{"formula": "Ni₃PtFe₂Mn₂", "sg": "Amm2", "case": "+0.5% uniaxial deformation along [100]", "xc": "PBEsol", "volume [A^3/atom]": 11.9}
{"formula": "thiospinel Ti₂CuS₄", "sg": "Fd-3m", "case": "-2% equibiaxial strain in (001)", "xc": "MACE-MPA-0 (machine-learned potential)", "volume [A^3/atom]": 17.7, "experiment": "unstrained Ti2CuS4 (Fd-3m): volume = 17.89 Å³/atom (293 K, diffraction)"}
{"formula": "ordered HgS₀.₅Te₀.₅", "sg": "P-4m2", "case": "+0.5% equibiaxial strain in (001)", "xc": "PBEsol", "volume [A^3/atom]": 29.8}
{"formula": "CrHfN₂", "sg": "P-3m1", "xc": "PBEsol", "volume [A^3/atom]": 10.3}
{"formula": "PbSi₅C₆", "sg": "P3m1", "case": "-2.4% equibiaxial strain in (0001)", "xc": "PBE", "volume [A^3/atom]": 11.2}
{"formula": "Al₃Ni₂Y", "sg": "P6/mmm", "xc": "PBEsol", "volume [A^3/atom]": 15.5}
{"formula": "Al2NAs", "sg": "Cm", "xc": "PBEsol", "volume [A^3/atom]": 15.7}
{"formula": "Ir₂LaSi₂", "sg": "P4/nmm", "case": "-1% uniaxial deformation along [001]", "xc": "PET-MAD-S 1.6 (machine-learned potential)", "volume [A^3/atom]": 17.6, "experiment": "unstrained Ir2LaSi2 (I4/mmm): volume = 17.18 Å³/atom (diffraction)"}